Computed values

SrMg2PAs in Cm, No. 8; HSE06; calculated VBM–CBM gap 1.98 eV
rhombohedral Sb2Te3, sheared by +1.2% between the [11-20] and [0001] axes; rVV10; calculated VBM–CBM gap 0.00 eV [experimental value: unstrained Sb2Te3 (R-3m): band gap = 0.3 eV (300 K)]
La4Al3PtGe4 in C2; HSE06; calculated VBM–CBM gap 0.00 eV
SrLa in P-3m1, No. 164; r2SCAN-L; calculated VBM–CBM gap 0.00 eV
HfTi2Zn3 in P4/mmm, No. 123; PBEsol; calculated VBM–CBM gap 0.00 eV
Hg5SSe4 in I-4; HISS; calculated VBM–CBM gap 0.22 eV
Hg2CdZnTe4 in I-4; mTASK; calculated VBM–CBM gap 0.88 eV
ordered AuAlS0.5Se1.5 in C2, No. 5; HSE06; calculated VBM–CBM gap 2.72 eV
HRhSe2 in Pmn21, No. 31; r2SCAN+D3(BJ); calculated VBM–CBM gap 0.17 eV
BaCO3 in R3m, No. 160, biaxially strained by -1% in the (0001) plane; HSEsol; calculated VBM–CBM gap 6.27 eV
YFBr2 in Immm, No. 71; M06-SX; calculated VBM–CBM gap 5.25 eV
MgCdZnO3 in Imm2, No. 44; HISS+SOC; calculated VBM–CBM gap 3.11 eV
ScGeNO2 in Imma, No. 74; HSE06; calculated VBM–CBM gap 2.51 eV
Bi2Te3-type In2Te3 in R-3m, No. 166, ε_[0001] = +2.4%, uniaxial; LDA; calculated VBM–CBM gap 0.00 eV [experimental value: unstrained In2Te3 (α, F-43m): band gap = 1.2 eV (0 K)]
Ru2CoAl3 in P-3m1, No. 164; HSEsol; calculated VBM–CBM gap 0.00 eV
Hg2Zn4TeSSe4 in C2, No. 5; LMBJ; calculated VBM–CBM gap 1.54 eV
Sc2InAlGaN5 in Cm; DD-r2SCANH; calculated VBM–CBM gap 3.25 eV
Sc3In2Al2N7 in R-3m, No. 166; PBEsol; calculated VBM–CBM gap 0.63 eV
tetragonal ZnP2, biaxially strained by +3% in the (001) plane; HISS; calculated VBM–CBM gap 2.28 eV [experimental value: unstrained ZnP2 (P41212): band gap = 2.14 eV (300 K, indirect absorption edge)]
Ti3Ir2NiSi3 in P-62m, No. 189; r2SCAN+rVV10; calculated VBM–CBM gap 0.00 eV
ordered Al0.5In0.5N in P-4m2, No. 115; evGW0@r2SCAN; calculated VBM–CBM gap 2.32 eV [experimental value: Al0.5In0.5N (alloy, wurtzite, P63mc): optical gap = 2.56 eV (film, sputtered on sapphire, degenerate n-type 10^20-10^21 cm-3, Burstein-Moss shifted)]
ScSbO4 in Cmmm, No. 65, ε_[010] = -1.6%, uniaxial; WC; calculated VBM–CBM gap 1.36 eV
Ra2SO in Imm2, No. 44; HISS; calculated VBM–CBM gap 3.27 eV
In2AlN3 in P3m1, No. 156, biaxially strained by -1% in the (0001) plane; HSE06; calculated VBM–CBM gap 1.36 eV